Computed values

crystal, space group, case, measured, theory, remark, result
ZrAl₂Si, I4/mmm, -, -, PBEsol with the coupling to phonons, -, Sommerfeld coefficient 6.51 mJ/(mol K²)
LuGe3, Cmcm, -, -, LDA, -, calculated energy gap 0.00 eV
Ba₇HfSn₆O₂₁, R3̄, -, -, HSE06, -, net magnetic moment μ 0.00 μB/atom
CsKV₂S₆, P1, -, -, r²SCAN, -, high-frequency dielectric constant 6.17; frequency of the lowest-lying optical mode 38 cm-1; highest zone-centre vibrational frequency including the LO shift 541 cm-1; frequency of K vibrating in phase with its periodic images 76 cm-1
cubic Cs₃Sb, Fm3̄m, -, -, HSE06, without LO-TO splitting, highest optical phonon frequency at Γ 69 cm-1
LuSCl, Pbcn, -, -, r2SCAN+D4, -, formation enthalpy -2.45 eV per atom
monoclinic AgO, -, -, -, r²SCAN, -, electron effective mass 0.61 m₀
K₂Lu₂HfO₆, C2/m, -, -, r2SCAN+rVV10, -, total (electronic + ionic) dielectric constant 12.2
Li₂TiBr₆, P3̄1m, "gap: HSE06, wavelength: 589, thickness: 500", -, r2SCAN+rVV10, -, calculated Kane parameter E_p for the transition across the lowest direct bandgap 0.35 eV
KZnScTe3, Cmcm, -, -, r²SCAN, -, net magnetic moment μ 0.00 μB/atom
B2 NiGa, -, -, "linear thermal expansion coefficient 15.7 10⁻⁶/K (293 K, provisional recommended values)", PBEsol, -, PBEsol orientation-averaged coefficient of linear thermal expansion α at room temperature in the full quasiharmonic approximation 20.0 ppm/K; magnitude ratio of negative to positive mode contributions to the CTE at room temperature (PBEsol) 0.0 %
PbZrS₃, Pnma, -, -, Boltzmann equation in r2SCAN, -, BTE-calculated mean phonon thermal conductivity κ_ph at room temperature using the r²SCAN functional 1.27 W/m-K
ReO₃, Cmcm, -, ReO3 (Pm-3m): volume 13.02 Å³/atom (diffraction), r²SCAN, -, mean atomic volume 12.6 Å^3/atom
GdHS₂, P2₁/m, -, -, r²SCAN, -, maximum atomic magnetic moment μ_max 6.97 μ_B; saturation magnetization 0.00 T; min(E_non-FM) − E_FM -2 meV per magnetic atom
MgRh₂O₄, P2/m, "temperature: 300, grain: 20", -, Boltzmann equation in r2SCAN, -, BTE-calculated mean phonon thermal conductivity κ_ph at room temperature using the r²SCAN functional 18.75 W/m-K; 300 K lattice thermal conductivity (LTC) in the lowest-κ direction from r2SCAN Boltzmann transport calculations 6.23 W/m-K; ratio of largest to smallest principal lattice thermal conductivity at room temperature from the phonon Boltzmann equation at the r²SCAN level 4.31; r2SCAN BTE mode-averaged phonon linewidth normalized by frequency at room temperature 1.7 %; off-diagonal share of the lattice thermal conductivity at room temperature from r2SCAN Boltzmann transport 2 %; lattice thermal conductivity κ_L at room temperature with 20 nm grains (r2SCAN) 7.9 W/m-K
Cs₂Pt, P3̄m1, -, -, r²SCAN, -, mean atomic volume 46.0 Å^3/atom